SevenNet-0 (machine-learned potential) run on monoclinic Ag₉Cu₃Sn₄ (Pm, #6) (remark: without LO-TO splitting) finished: highest phonon wavenumber at q = 0 (without LO–TO splitting) = 155 cm^-1
DFT-PBEsol run on tetragonal CoFe₄Ni₂Pd (I4/mmm, #139) finished: volume = 11.4 Å^3/atom
DFT (r2SCAN) run on tetragonal GaPPd₅ (P4/mmm, #123) finished: bulk modulus = 181 GPa
hybrid DFT (HSE06) run on triclinic Cs₂Sb₂Se₃Te (P1, #1) finished: calculated band gap = 2.14 eV
PBEsol0 run on monoclinic Pt₂Se₆Zr (C2/m, #12), -1.2% biaxial strain in the (001) plane finished: calculated band gap = 1.67 eV
DFT (r2SCAN) run on rhombohedral Ge₂Mg (R3̄m, #166) finished: elastic-constant Debye temperature TD = 323.1 K
SCAN+rVV10 run on HfZrVS6 (R3) (remark: doubtful: it includes the strain energy of another functional's geometry) finished: formation energy per atom = -1.51 eV atom⁻¹
DFT-PBEsol run on Na2LiSbSe4 (I-4) (remark: doubtful: it relaxed to a cell whose proportions differ from the given one's by over 8%; without LO-TO splitting) finished: highest phonon wavenumber at q = 0 (without LO–TO splitting) = 382 cm^-1
TASK run on orthorhombic B₂GaIn₄Sb₇ (Imm2, #44) finished: calculated band gap = 0.00 eV
DFT (r2SCAN) run on tetragonal MgPb₄SSe₄ (I4/m, #87) finished: calculated smallest direct gap = 1.336 eV
TM run on TaCoNi2 (Amm2), +3% biaxial strain in the (001) plane finished: density of states N(E) averaged over approximately EF ± 0.2 eV = 0.471 states/eV per atom, energy relative to the unstrained structure = 28.41 meV/atom, average in-plane stress (tensile positive) = 12.36 GPa
DFT (r2SCAN) run on rhombohedral Co₂Pb₅ (R3̄m, #166), on the lattice of Pt2Pb5 finished: density of states N(E) averaged over approximately EF ± 0.2 eV = 0.760 states/eV per atom, elastic constant C11 = 54.18 GPa, elastic constant C12 = 22.49 GPa, elastic constant C13 = 31.37 GPa, elastic constant C33 = 23.54 GPa, elastic constant C44 = 25.16 GPa
optB88-vdW run on PdCu2In2 (R-3m) finished: density of states N(E) averaged over approximately EF ± 0.2 eV = 0.284 states/eV per atom
optPBE-vdW run on rhombohedral CdS₂Se₃Zn₄ (R3m, #160), -1.2% biaxial strain in the (0001) plane finished: calculated band gap = 1.20 eV
r2SCAN+rVV10 run on hexagonal AsC₂Fe₄Se (P6̄m2, #187) finished: formation energy per atom = 0.31 eV atom⁻¹
DFT-PBEsol run on cubic AsAuSb (P2₁3, #198) finished: volume = 22.2 Å^3/atom
hybrid DFT (HSE06) run on orthorhombic AgHfS₄Sc (Imma, #74) finished: calculated band gap = 1.55 eV
SCAN run on NiRh2Al3 (P-3m1) (remark: doubtful: it includes the strain energy of another functional's geometry) finished: formation energy per atom = -1.09 eV atom⁻¹
r2SCAN+rVV10 run on tetragonal Al₄Ca₂CuGa₃ (P4̄m2, #115) finished: density of states N(E) averaged over approximately EF ± 0.2 eV = 0.209 states/eV per atom
PET-MAD-S 1.6 (machine-learned potential) run on tetragonal Be₃Hg₂S₄Se (I4̄m2, #119) (remark: without LO-TO splitting) finished: highest phonon wavenumber at q = 0 (without LO–TO splitting) = 594 cm^-1
hybrid DFT (HSE06) run on monoclinic AsAuO₆Sr₂ (C2/m, #12), +1.5% biaxial strain in the (010) plane, other dimensions held finished: average electron effective mass = 2.69 mₑ
DFT-PBEsol run on monoclinic Co₆PdPtSi₄ (Pm, #6) finished: formation energy per atom = -0.52 eV atom⁻¹
r2SCAN+D3(BJ) run on monoclinic C₄H₁₀N₄O₂ (P2₁/c, #14) finished: volume = 7.8 Å^3/atom [observed: volume = 8.16 Å³/atom (173 K, diffraction)]
hybrid DFT (HSE06) run on triclinic Ba₂S₅SnSr₂ (P1, #1), P1 order with 44% unlike pairs (remark: doubtful: it includes the strain energy of another functional's geometry) finished: ΔE relative to the Cm configuration = -15.73 meV/atom